DFT results

Formula  Space group  Case  experimental value  Method  Remark  Result
SnPb₂ZnO₅  P3m1, #156  -  -  rev-vdW-DF2  -  lattice constant a 3.349 Å; lattice constant c 14.85 Å
WTi  Cmmm, #65  (100)-oriented surface, film thickness 11.0 Å  -  PBEsol  -  surface energy 2.89 J/m²
Al₃Sb₂P  I4̄m2, #119  -  -  HSE06  -  computed smallest direct gap 1.524 eV
WGeSi  -  film, in (110) orientation,, roughly 9 Å in thickness, outermost Ge sites occupied by Pt  -  PBEsol  -  density of states within about 0.2 eV of the Fermi level 0.658 states/eV per atom
alpha-platinum dioxide  P6₃mc, #186  -  PtO2 (phase not stated): formation enthalpy -134 kJ/mol (298 K)  LDA  doubtful: it includes the strain energy of another functional's geometry  formation energy -0.75 eV per atom
PdPtSe₂S₂  P2₁/c, #14  -  -  LDA  -  hole mass (harmonic mean over directions) 0.528 m_e
M-yttrium tantalate  C2/c, #15  -  YTaO4 (P2/c): volume 12.22 Å³/atom (diffraction)  MACE-MPA-0 (machine-learned potential)  -  volume 12.7 Å³ per atom
Mn₂P₂As₃Cl₃  P31m, #157  2D sheet, 1-layer-thick film  -  rev-vdW-DF2  doubtful  work function 5.99 eV